formula; space group; case; theory; remark; result; lab value
GeSi2N4; #11; (010) surface, 4.4 Å film; DFT (LDA); -; electron affinity 5.67 eV; -
BaSi; Cmcm; (001) surface, 6.1 Å film; DFT-PBEsol; -; work function 2.68 eV; -
Co2CrSi; #225; -; AM05; -; "density of states within about 0.4 eV of the Fermi level 0.758 states/eV per atom; largest spin moment on one atom 2.010 μB"; -
ordered Mg0.5Cd0.25Zn0.25O; #38; (010) surface, 12.0 Å film; PBE+D3; -; theoretical smallest direct gap 1.115 eV; -
ZrSnSe4; #10; -; DFT-r2SCAN; -; density of states within about 0.4 eV of the Fermi level 0.177 states/eV per atom; -
Hg6SSe2Te3; #156; neutral Se-site vacancy (VSe) (site 1 of 2), 36-atom cell, from the pure elements; PBEsol+D3(BJ); doubtful: it includes the strain energy of another functional's geometry; formation energy 2.84 eV; -
Fe3Sn; P63/mmc; (0001) surface, 6.4 Å film; DFT-r2SCAN; -; net magnetic moment 1.93 μB/atom; -
L10 CoPt; #123; -; PET-OMat-S (machine-learned potential); -; volume 13.4 Å³/atom; volume 13.34 Å³/atom (diffraction)
ordered CdS0.5Te0.5; #156; (11-20) surface, 6.5 Å film; DFT-PBEsol; -; "mean distance to the nearest neighbour 2.545 Å; distance between the film's outermost nuclei 5.011 Å; shortest distance between two atoms 2.445 Å"; -
cubic AlP; -; (110) surface, 7.7 Å film; r2SCAN+D3(BJ); -; electron affinity 4.35 eV; -
TaNbW2Te8; Pm; -; DFT-PBEsol; -; "density of states within about 0.4 eV of the Fermi level 0.373 states/eV per atom; energy of mixing from NbWTe4 and TaWTe4 in the Pmn21 structure 0.025 meV/atom"; -
ordered Cd0.5Zn0.5S0.5Se0.5; #26; (010) surface, 21.1 Å film; DFT (LDA); -; electron affinity 4.63 eV; -